w-BN [P63mc], (11-20) surface, 7.7 Å film | GLLB-SC | calculated lowest direct bandgap 7.002 eV [expt.: BN (hexagonal (layered), P63/mmc): smallest direct gap 6.42 eV (film, 300 K, photocurrent excitation spectroscopy)]